{"compound": "In₂Au₂O₃Te₃", "space_group": "C2, No. 5", "method": "r2SCAN", "average DOS within approximately ±0.2 eV of the Fermi level [states/eV per atom]": 0.156}
{"compound": "RuIn3", "space_group": "P42/mnm", "method": "HSE06@PBE", "calculated band gap [eV]": 0.63}
{"compound": "Sc3AlN4", "space_group": "R-3m", "method": "PBE", "calculated band gap [eV]": 0.25}
{"compound": "CaSnZr₂O₆", "space_group": "P4/mmm, No. 123", "method": "PBEsol", "crystallographic density D_x [g/cm3]": 5.213, "mean NN distance [angstrom]": 2.218, "a-axis length [angstrom]": 4.112, "length of lattice vector c [angstrom]": 8.236, "mean distance d_avg of the 12 nearest atoms from the Ca site [angstrom]": 2.870}
{"compound": "ZrWGe₂", "space_group": "P6̄m2, No. 187", "method": "LDA", "formation energy from the elements [eV/atom]": -0.04}
{"compound": "In₆P₂As₃Sb", "space_group": "P3m1, No. 156", "system": "biaxially strained by +3% in the (0001) plane", "method": "PBEsol", "average DOS within approximately ±0.4 eV of the Fermi level [states/eV per atom]": 0.477, "strain energy per atom [meV per atom]": 11.88, "mean biaxial stress (tension positive) [GPa]": 2.430}
{"compound": "Ti₂RhCu", "space_group": "P4/mmm, No. 123", "method": "PBEsol", "crystallographic density D_x [g/cm3]": 7.653, "mean NN distance [angstrom]": 2.637, "a-axis length [angstrom]": 3.003, "length of lattice vector c [angstrom]": 6.310, "mean distance d_avg of the 8 nearest atoms from the Rh site [angstrom]": 2.662}
{"compound": "trigonal Te", "space_group": "P3221", "method": "WC", "softest optical mode frequency at q = 0 (negative if unstable) [1/cm]": 79.29}
{"compound": "indium gallium zinc oxide", "space_group": "R3m, No. 160", "system": "biaxially strained by +2% in the (0001) plane", "method": "PBE", "remark": "doubtful", "directionally averaged hole effective mass (harmonic mean) [m_e]": 1.868}
{"compound": "Hf₂ZrNbO₈", "space_group": "Pmm2, No. 25", "system": "biaxially strained by +0.75% in the (001) plane", "method": "PBEsol", "remark": "doubtful", "average DOS within approximately ±0.4 eV of the Fermi level [states/eV per atom]": 0.255}
{"compound": "Na₃TaNb₂O₉", "space_group": "Cmmm, No. 65", "method": "PBEsol", "formation energy from the elements [eV/atom]": -2.63}
{"compound": "NiAl₇", "space_group": "Cmmm, No. 65", "system": "-3% [100] uniaxial strain, lateral dimensions fixed", "method": "PBE+rVV10L", "average DOS within approximately ±0.2 eV of the Fermi level [states/eV per atom]": 0.395}
{"compound": "CsVI₃", "space_group": "P6₃/mmc, No. 194", "system": "FM spin arrangement", "method": "rSCAN", "calculated band gap [eV]": 1.57}
{"compound": "purple plague (gold dialuminide)", "method": "PBEsol", "volume [Å^3/atom]": 18.1, "experimental value": "volume = 18.00 Å³/atom (diffraction)"}
{"compound": "Li₆CSe", "space_group": "P6̄m2, No. 187", "system": "at a pressure of 3 GPa", "method": "PBEsol", "volume [Å^3/atom]": 12.1}
{"compound": "Mn₃Fe₃Ga₂", "space_group": "Amm2, No. 38", "system": "+3% biaxial strain parallel to (010), zero out-of-plane strain", "method": "PBEsol", "magnetic moment [μ_B/atom]": 1.31}